{"compound": "Mg4SeTe3", "space_group": "P-4m2", "method": "r²SCAN", "a-axis lattice constant [Å]": 4.486, "c lattice constant [Å]": 12.59}
{"compound": "Cd5Se4Te", "space_group": "Cm", "method": "GGA-PBEsol", "a-axis lattice constant [Å]": 7.549, "lattice constant b [Å]": 21.82, "c lattice constant [Å]": 4.364}
{"compound": "K2TaNbO6", "space_group": "R3m", "method": "GGA-PBE", "a-axis lattice constant [Å]": 5.715, "c lattice constant [Å]": 14.04}
{"compound": "α-NaVO3", "space_group": "C2/c", "experiment": "a = 10.543, b = 9.458, c = 5.876 Å (powder XRD, on the paper's own axes), density = 2.91 g/cm³ (α, monoclinic, single crystal, calculated from measured cell, X-ray density)", "method": "GGA-PBEsol", "a-axis lattice constant [Å]": 10.62, "lattice constant b [Å]": 9.518, "c lattice constant [Å]": 5.884, "calculated density [g/cm^3]": 2.893, "mean NN distance [Å]": 1.810, "∠(a, c) of the conventional cell [°]": 109.8}
{"compound": "HfTiN2", "space_group": "P-6m2", "method": "DFT-LDA", "a-axis lattice constant [Å]": 3.008, "c lattice constant [Å]": 5.189, "calculated density [g/cm^3]": 10.39, "mean NN distance [Å]": 2.152, "minimum distance between any two atoms [Å]": 2.137}
{"compound": "Ga2Al2GeO8", "space_group": "C2/m", "method": "GGA-PBEsol", "a-axis lattice constant [Å]": 11.94, "lattice constant b [Å]": 2.955, "c lattice constant [Å]": 9.302, "calculated density [g/cm^3]": 4.867, "mean NN distance [Å]": 1.848, "∠(a, c) of the conventional cell [°]": 125.0}
{"compound": "Al2BP3", "space_group": "I-4m2", "method": "GGA-PBEsol", "a-axis lattice constant [Å]": 3.598, "c lattice constant [Å]": 16.05}
{"compound": "Co4Pt3Pd", "space_group": "Cmmm", "method": "GGA-PBEsol", "a-axis lattice constant [Å]": 5.300, "lattice constant b [Å]": 14.65, "c lattice constant [Å]": 2.648}
{"compound": "Ta2W3CN4", "space_group": "P-6m2", "system": "sulfur substituting for carbon (SC), 1 in every 4 substituted", "method": "GGA-PBEsol", "a-axis lattice constant [Å]": 2.915, "c lattice constant [Å]": 14.42, "⟨d⟩ from the doped site to its 6 NNs [Å]": 2.319, "relative change in volume per atom [%]": 1.608}
{"compound": "Ge3C", "space_group": "P-4m2", "method": "GGA-PBEsol", "a-axis lattice constant [Å]": 3.621, "c lattice constant [Å]": 10.29, "calculated density [g/cm^3]": 5.659, "mean NN distance [Å]": 2.191, "minimum distance between any two atoms [Å]": 2.077}
{"compound": "Pt3PdGe2Si2", "space_group": "Pm", "system": "gallium substituting for germanium (GaGe) (site 2 of 2), with 12.5% gallium", "method": "r²SCAN", "a-axis lattice constant [Å]": 5.689, "lattice constant b [Å]": 3.619, "c lattice constant [Å]": 6.097, "⟨d⟩ from the doped site to its 8 NNs [Å]": 2.654, "relative change in volume per atom [%]": -0.258}
{"compound": "TaWMo", "space_group": "P3m1", "method": "GGA-PBE", "a-axis lattice constant [Å]": 4.534, "c lattice constant [Å]": 2.796, "calculated density [g/cm^3]": 15.37, "mean NN distance [Å]": 2.768, "minimum distance between any two atoms [Å]": 2.762}
{"compound": "β-CuAlO2", "system": "zinc substituting for copper (ZnCu), with 12.5% zinc", "method": "GGA-PBEsol", "a-axis lattice constant [Å]": 5.258, "lattice constant b [Å]": 6.366, "c lattice constant [Å]": 5.261, "⟨d⟩ from the doped site to its 4 NNs [Å]": 2.020, "relative change in volume per atom [%]": 0.890}
{"compound": "Ag3Zn3Ge2", "space_group": "Pmm2", "method": "GGA-PBE", "a-axis lattice constant [Å]": 4.689, "lattice constant b [Å]": 5.906, "c lattice constant [Å]": 4.978}
{"compound": "TiNb2MoN4", "space_group": "P2/m", "method": "GGA-PBEsol", "a-axis lattice constant [Å]": 4.962, "lattice constant b [Å]": 2.883, "c lattice constant [Å]": 5.670}
{"compound": "In4PAs3", "space_group": "P-4m2", "system": "beryllium substituting for indium (BeIn) (next to 2 As and 2 P), 1 in every 16 substituted", "method": "GGA-PBEsol", "a-axis lattice constant [Å]": 4.210, "c lattice constant [Å]": 12.01, "⟨d⟩ from the doped site to its 4 NNs [Å]": 2.275, "relative change in volume per atom [%]": -3.344}